Computed values

| crystal | space group | system | functional | remark | result | measured |
|---|---|---|---|---|---|---|
| C15 V₂Zr | Fd3̄m, #227 | neutral v_{V}, 24-atom supercell | r2SCAN | doubtful | N(E) within ~0.4 eV of E_F 1.690 states/eV per atom | - |
| rutile stannic oxide | - | Cl_{O}, -0.8% biaxial strain in the (001) plane, 1/16 doping | PBEsol | - | calculated largest spacing between adjacent energy levels near the Fermi level 0.538 eV; calculated occupied-unoccupied gap 0.000 eV | undoped SnO2 (rutile, P42/mnm): band gap = 3.8 eV (powder, UV-vis-NIR diffuse reflectance) |
| cubic cesium hexafluorogermanate (Cs₂GeF₆) | Fm3̄m, #225 | (110) surface plane, 6.5 Å thick film | PBE0@PBE | - | calculated direct band gap 8.990 eV | - |
| tetragonal hafnium dioxide (HfO₂) | P4₂/nmc, #137 | (100) surface plane, 5.3 Å thick film | PBE | - | calculated direct band gap 2.538 eV | bulk HfO2 (monoclinic, P21/c): smallest direct gap = 5.61 eV (powder, 300 K, diffuse reflectance) |